Computed values

Compound, Space group, Case, Theory, Remark, Result, experiment
chalcopyrite silver aluminium diselenide, -, -, HSE06, -, theoretical E_gap 2.35 eV, band gap = 2.55 eV
alpha-PbO2, Pbcn, -0.8% uniaxial strain along [001], PET-OMAD-S (machine-learned potential), -, ΔE vs. the undeformed cell 0.325 meV atom⁻¹; uniaxial stress σ (positive in tension) -0.947 GPa, -
C₂N₂S₃, #62, -, HSE06+D3(BJ), without LO-TO splitting, highest-frequency Γ mode without LO–TO splitting 2267 cm⁻¹, -
Ir₂Ni₂Ru₃, #166, +2% biaxial strain in the (10-10) plane, r2SCAN, -, density of states N(E) averaged over approximately E_F ± 0.2 eV 1.270 states/eV per atom; average in-plane stress (tensile positive) 11.09 GPa, -
OV₆, #162, -, LDA, doubtful: it includes the strain energy of another functional's geometry, formation energy from the elements -0.57 eV per atom, -
AgGaPdZn, #216, -, RPA@r2SCAN, -, formation energy from the elements -0.30 eV per atom, -
PdAu3Sn6, P3m1, -2.4% biaxial strain in the (0001) plane, r2SCAN+rVV10, "doubtful: the average over energy may be far from the value at the Fermi level itself, and can even change the other way", density of states N(E) averaged over approximately E_F ± 0.2 eV 0.409 states/eV per atom, -
Ga₂IrTi₆, #189, -, MACE-MPA-0 (machine-learned potential), -, formation energy from the elements -0.46 eV per atom, -